DFT results

## MnCu2Zn in Fm-3m
DFT (r2SCAN) results
E_form: -0.1 eV per atom

## C12H16N2 in #14
r²SCAN+rVV10 results
E_form: 0.0 eV per atom

## NiGaAm3S7 in #173
DFT (r2SCAN) results
E_form: -1.5 eV per atom

## K5SbO5 in #5
DFT (r2SCAN) results
E_form: -1.6 eV per atom

## Pt5AgSi in P4/mmm
DFT (r2SCAN) results
E_form: -0.3 eV per atom

## Cs3AgPb4 in #59
DFT (r2SCAN) results
E_form: -0.3 eV per atom

## Ti4Ta2Nb5 in #2
DFT (r2SCAN) results
E_form: 0.0 eV per atom

## SrGe7N10 in Pc
DFT (r2SCAN) results
E_form: -0.3 eV per atom

## Ba5SrLa2Fe4O15 in #9
r²SCAN+U results
E_form: -2.7 eV per atom

## YNi3Cu9 in C2/m
DFT (r2SCAN) results
E_form: -0.1 eV per atom

## La2Al3Ge2 in #12
DFT (r2SCAN) results
E_form: -0.5 eV per atom

## Sr2CaAu4Zn3 in #115
DFT (r2SCAN) results
E_form: -0.6 eV per atom

## RbTl2VCl6 in #148
r²SCAN+U+rVV10 results
E_form: -1.5 eV per atom

## Gd2HfO5 in Pnma
DFT (r2SCAN) results
E_form: -3.7 eV per atom

## Ba8NiAg2 in #12
r²SCAN+rVV10 results
E_form: 0.0 eV per atom

## HfZr6Zn5 in #71
DFT (r2SCAN) results
E_form: -0.2 eV per atom

## ScHfCoSi2 in C2/m
DFT (r2SCAN) results
E_form: -0.8 eV per atom

## BiTeI (bismuth telluride iodide) in #186
r²SCAN+rVV10 results
E_form: -0.4 eV per atom
observed: BiTeI (P3m1): formation enthalpy -82.58 kJ/mol (298 K, EMF data of Aliev and Babanly 2008)

## TiVSi2As2 in #99
DFT (r2SCAN) results
E_form: -0.6 eV per atom

## La2Ru3RhSi4 in #115
DFT (r2SCAN) results
E_form: -1.0 eV per atom

## SrCoNpO5 in C2/c
r²SCAN+U results
E_form: -2.8 eV per atom

## NaTiSnCl6 in C2/c
r²SCAN+U+rVV10 results
E_form: -1.7 eV per atom

## TiGaSi in #63
DFT (r2SCAN) results
E_form: -0.5 eV per atom

## CoZnGa in #47
DFT (r2SCAN) results
E_form: -0.1 eV per atom

## Mn4GeS8 in #22
DFT (r2SCAN) results
E_form: -0.7 eV per atom

## CsZnPS4 in P21/m
r²SCAN+rVV10 results
E_form: -0.8 eV per atom

## Sr2MnGaS5 in #1
DFT (r2SCAN) results
E_form: -1.6 eV per atom

## Na5HF4 in #166
DFT (r2SCAN) results
E_form: -2.4 eV per atom

## Sc7IrBr12 in #148
r²SCAN+rVV10 results
E_form: -1.7 eV per atom

## YFe2Si2B in #123
DFT (r2SCAN) results
E_form: -0.5 eV per atom

## Sc6HfIn5 in Immm
DFT (r2SCAN) results
E_form: -0.4 eV per atom

## C16H15ClN2O6 in P-1
r²SCAN+rVV10 results
E_form: -0.3 eV per atom